First-principles data

When Fe2As (P4/nmm) is measured, the Debye temperature is 296 K (polycrystal, calorimetric, low-temperature specific heat).
Q: What does GGA-PBEsol give for Fe2As (space group P4/nmm)?
A: The longitudinal velocity of sound is 5.24 km s⁻¹, the speed of sound (shear) is 2.32 km s⁻¹ and the Debye temperature θ_D is 334 K.

Q: What does PBE+D3 give for Heusler SnTiRu2?
A: The E_f is -0.61 eV atom⁻¹.

Experimentally, Pb2RbBr5 (I4/mcm) has an optical gap of 3.47 eV (polarized optical absorption edge).
Task: estimate the CAM-B3LYP result for Pb2RbBr5 (space group I4/mcm) (geometry: r2SCAN-rVV10).
Answer: theoretical direct band gap 6.60 eV

Experiment gives Ga2Se3 (Cc) a band gap of 1.98 eV (β, 300 K, indirect, optical absorption).
Q: What does OFR2 give for β-Ga2Se3 (space group Cc)?
A: The theoretical energy gap is 1.32 eV.